| Compound | Space group | Functional | Volume per atom [Å3/atom] | lab value |
|---|---|---|---|---|
| La4Sn3 | I-43d | WC | 32.7 | - |
| CrFeB8 | P2/m | PET-OMat-S (machine-learned potential) | 7.2 | - |
| ordered ZnSe0.5Te0.5 | P-4m2 | PET-OMAD-S (machine-learned potential) | 25.1 | - |
| YAl4GaN6 | C2 | r2SCAN | 9.6 | - |
| rutile-type magnesium fluoride | - | PBE | 11.4 | volume = 10.73 Å³/atom (diffraction) |
| Cu2Ag3Al | P2/m | PBE | 15.4 | - |
| V2MnCo | P4/mmm | MACE-MPA-0 (machine-learned potential) | 12.0 | - |
| CeCu2Ge2 | I4/mmm | MACE-MPA-0 (machine-learned potential) | 17.7 | - |
| ordered In0.4Ga0.6N | C2 | PBEsol | 12.9 | - |
| HfSTe | P3m1 | LDA | 24.3 | - |
| ordered GaSb0.5P0.5 | P-4m2 | optB88-vdW | 25.6 | - |
| magnesium metagermanate (MgGeO3) | R32 | PBE+D3(BJ) | 10.0 | MgGeO3 (C2/c): volume = 10.88 Å³/atom (293 K, diffraction) |
| ordered Hf0.6Zr0.4N | Immm | PBEsol | 11.5 | - |
| Cd3Se2Te | Cmc21 | r2SCAN | 30.9 | - |
| InGaSSe | R3m | LDA | 24.0 | - |
| Ga2AlAs3 | Cm | PET-OMAD-S+D3(BJ) (machine-learned potential) | 22.1 | - |
| cadmium orthosilicate (Cd2SiO4) | Pbam | r2SCAN | 10.8 | - |
| ordered CdSe0.5Te0.5 | P3m1 | Stillinger-Weber (force field) | 30.7 | - |
| Mo2WAl | Imm2 | PET-MAD-S 1.6 (machine-learned potential) | 15.5 | - |
| antiperovskite Sc3InC | Pm-3m | PET-OMAD-S (machine-learned potential) | 18.3 | - |
| ordered GaP0.75As0.25 | Cm | LDA | 20.6 | - |
| ordered Al0.5In0.5N | P-4m2 | r2SCAN | 12.8 | - |
| CdSn2O3 | C2/m | PBE | 18.7 | - |
| Ga4Al3InN8 | R-3m | PET-OMat-S+D3(BJ) (machine-learned potential) | 9.5 | - |
| ordered Zr0.5Ti0.5Se2 | P2/m | PBE+D3(BJ) | 22.4 | volume = 23.13 Å³/atom (diffraction) |
| Rb4F2BrCl | P4/m | SevenNet-0 (machine-learned potential) | 30.6 | - |
| CdZnMoWO8 | P2 | LDA | 11.3 | - |
| YGe3 | Cmcm | PBEsol | 20.0 | - |
| tetragonal calcium titanate | I4/mcm | PET-MAD-S 1.6 (machine-learned potential) | 11.2 | volume = 11.76 Å³/atom (298 K, diffraction) |
| AlN | Fm-3m | SevenNet-0 (machine-learned potential) | 8.4 | AlN (P63mc): volume = 10.43 Å³/atom (diffraction) |
| ordered AlP0.5As0.5 | P-4m2 | GFN1-xTB (tight binding) | 21.4 | - |
| K3AuSi4 | Pmmn | PBEsol | 28.5 | - |